Calculated properties

| Compound | Symmetry | expt. | Method | Result |
|---|---|---|---|---|
| LaCuSi | P63/mmc, #194 | volume = 21.41 Å³/atom (diffraction) | DFT-r2SCAN | volume 21.5 Å³/atom |
| KHBr | C2/m | - | DFT-HSE06 | theoretical band gap 6.20 eV |
| Li4GeIrO6 | C2, #5 | - | DFT-r2SCAN | energy of formation -1.83 eV/atom |
| La3B2N3 | P2/m, #10 | - | DFT-r2SCAN | mean Bader basin volume (La) 19.9 Å³; mean Bader basin volume (B) 9.6 Å³; mean Bader basin volume (N) 15.8 Å³ |
| MgMnCo | P4mm, #99 | - | DFT-r2SCAN | mean Bader basin volume (Mg) 9.1 Å³; mean Bader basin volume (Mn) 16.6 Å³; mean Bader basin volume (Co) 18.2 Å³ |
| Nd2AlO3N | I4mm, #107 | - | DFT-r2SCAN | mean Bader basin volume (Nd) 15.9 Å³; mean Bader basin volume (Al) 3.1 Å³; mean Bader basin volume (O) 11.9 Å³; mean Bader basin volume (N) 15.7 Å³ |
| RbEr(SeO3)Cl2 | P21/c, #14 | - | DFT-r2SCAN | hole mass (at 4° from a) 11 m_e; hole mass (along b) 13 m_e; hole mass (at 4° from the normal to the ab plane) 21 m_e |
| monoclinic CeTaO4 | P21/c | - | r²SCAN+U | energy above hull 0.0 meV/atom; density 7.91 g/cm³ |